DFT results

| Crystal | Symmetry | Case | Method | Remark | Result | measured |
|---|---|---|---|---|---|---|
| TaMoC2 | P4/mmm | same cell size and shape as ZrTaC2 | WC+SOC | - | N(E) within ~0.2 eV of EF 0.525 states/eV per atom; mean carrier speed at the Fermi energy 6.162 10⁵ m/s | - |
| 2H-elemental silicon | - | under biaxial strain of +1.5% in the (0001) plane | DFT (LDA) | - | electron effective mass 0.28 mₑ | unstrained Si (phase not stated): electron mass 0.19 m_e (lowest value of the anisotropic mass) |
| Sr2SnPbO6 | P4/mmm | - | DFT-PBEsol | - | theoretical E_gap 0.0 eV | - |
| zircon-type hafnium orthosilicate | - | - | HSE03 | - | theoretical E_gap 7.0 eV | HfSiO4 (amorphous): band gap 6.0 eV |
| ordered Ge0.75Sn0.25 | P3m1 | - | r2SCAN+rVV10 | - | enthalpy of formation 0.1 eV/atom | - |
| Ge2Si | Imm2 | at a pressure of 8 GPa | DFT-PBEsol | - | volume 20 Å3/atom | - |
| ordered Ge0.25Si0.75 | P-4m2 | under biaxial strain of -4.5% in the (001) plane | GFN1-xTB (tight binding) | without LO-TO splitting | highest-frequency Γ mode without LO–TO splitting 465 cm^-1 | Ge0.25Si0.75 (diamond-type random alloy, Fd-3m): highest zone-centre phonon 502 cm⁻¹ (film, 300 K, Raman scattering) |
| ordered Na0.25Rb0.75H | Pmmm | - | HSE06@PBE | - | theoretical E_gap 3.3 eV | - |
| RuRhAl2 | Fm-3m | on the lattice of RuCoAl2 | DFT-PBE | - | N(E) within ~0.2 eV of EF 0.268 states/eV per atom; mean carrier speed at the Fermi energy 8.366 10⁵ m/s; Hill-averaged shear modulus GH 144.1 GPa; VRH Young's modulus 366.4 GPa; second-order elastic constant C11 458.5 GPa; second-order elastic constant C12 171.1 GPa | - |
| W2MoGe3Si3 | I4mm | under biaxial strain of +1% in the (001) plane | PET-MAD-S 1.6 (machine-learned potential) | - | E(ε) − E(0) 3.715 meV/atom; half-trace of the in-plane stress tensor (compression negative) 4.141 GPa | - |
| Sc3InN4 | P4/mmm | - | DFT-PBE | - | length of lattice vector a 3.220 angstrom; unit cell dimension c 9.176 angstrom; mass density 5.334 g/cc; average nearest-neighbour interatomic distance 2.242 angstrom | - |
| Ti2TaMoAl12 | P4/mmm | +3% shear, axes [110] and [001] | DFT-PBEsol | - | N(E) within ~0.4 eV of EF 0.350 states/eV per atom; E(ε) − E(0) 4.592 meV/atom; shear component of the stress tensor 3.180 GPa | - |